According to PBEsol, the (010) surface of HfZrTiN3 (space group Imm2) (6.7 Å film) has a N(E) within ~0.2 eV of E_F of 0.344 states/eV per atom.
According to PBE+D3, InGaAs2 (space group P3m1) has a volume of 26.6 Å^3/atom.
According to r2SCAN, trigonal K3AgCrSeO8 (space group P3m1) has a theoretical E_gap of 2.61 eV.
According to HSE06@PBE, the (11-20) surface of rhombohedral RbLuOS (space group R3m) (7.4 Å film) has a theoretical minimum vertical band gap of 3.443 eV.
According to PBE+D3(BJ), the (1 1 1) surface of L12 Ag3In (7.3 Å film) has a work function of 4.35 eV.
At the PBEsol level, a neutral missing Ti atom in orthorhombic cadmium titanate (space group Imma) (40-atom cell) (remark: doubtful: the moment doesn't fit the electron count, so bands are partly filled on this k-mesh) shows a theoretical widest band gap in the vicinity of the Fermi level of 1.910 eV and a theoretical energy separation between the highest filled and lowest empty states of 0.000 eV. In experiments on undoped CdTiO3 (phase not stated), the band gap is 2.8 eV.
According to revTPSS, the (0 0 1) surface of alpha-lead fluoride (11.5 Å film) (remark: doubtful: it includes the strain energy of another functional's geometry) has a surface energy per unit area of 0.18 J/m².
According to r2SCAN, the (0 0 1) surface of rock-salt tantalum carbide (space group Fm-3m) (17.9 Å film) has a work function of 3.54 eV. Measurements on it find a work function of 4.3 eV ((001) face, experiment quoted from Aizawa).
According to r2SCAN, monoclinic Sc2AlIn3N6 (space group P2/m) (remark: doubtful: the cell and its end members may not have kept one structure) has an excess enthalpy over a mechanical mixture of P2/m ScInN2 and P2/m AlInN2 of 21.01 meV atom⁻¹.
At the rev-vdW-DF2 level, a sheet of CoPAs2Cl2 (space group C2) (2 layers) shows an ionization energy of 5.19 eV.
According to PBEsol, an In dopant on a Si site (next to 5 Ge, 1 Mo and 4 W) in tetragonal ordered Mo0.25W0.75GeSi (space group I4mm) (12.5% In) has a cell length a of 4.629 Å, a length of lattice vector c of 16.20 Å, an average nearest-neighbor distance at the 10-coordinate dopant site of 2.746 Å and a lattice volume change on a per-atom basis of 2.551 %.
At the rev-vdW-DF2 level, an isolated sheet of orthorhombic ordered GeS0.5Se0.5 (space group Pmc21) (3 layers) shows a conduction-band effective mass of 1.74 m0.
According to r2SCAN, a neutral missing Si atom (next to 5 Si, 3 Ti and 2 W) in orthorhombic TiWSi4 (space group F222) (36-atom cell) has a N(E) within ~0.4 eV of E_F of 0.305 states/eV per atom.
At the AM05 level, monoclinic Rb2N2O3Se3 (space group Pm) shows an E_form of -0.58 eV atom⁻¹.
At the TPSS level, orthorhombic HfSnGeSiO8 (space group Pmmm) (remark: doubtful: it includes the strain energy of another functional's geometry) shows an excess enthalpy over a mechanical mixture of Pmmm HfGe2SiO8 and Pmmm HfSn2SiO8 of 40.99 meV atom⁻¹.
According to PBE+U, the (11-20) surface of rhombohedral CoAlO3 (space group R-3) (7.2 Å film) (remark: doubtful: it includes the strain energy of another functional's geometry) has a surface energy per unit area of 2.25 J/m².